Calculated properties

When BiTaO4 (Pmn2_1) is calculated with SevenNet-0 (machine-learned potential), the cell volume per atom is 15 Å^3/atom. In the lab, BiTaO4 (Pnna) shows a volume of 13.72 Å³/atom (diffraction). When Pt2Ge (I4/mmm) is calculated with PET-OMAD-S (machine-learned potential), the cell volume per atom is 16 Å^3/atom. We ran PBEsol on B1 SrSe and found that its cell volume per atom is 30 Å^3/atom. Experiment gives SrSe (Fm-3m) a volume of 30.23 Å³/atom (diffraction). When ZnSnBi2 (R3m) is calculated with PBE, the cell volume per atom is 36 Å^3/atom.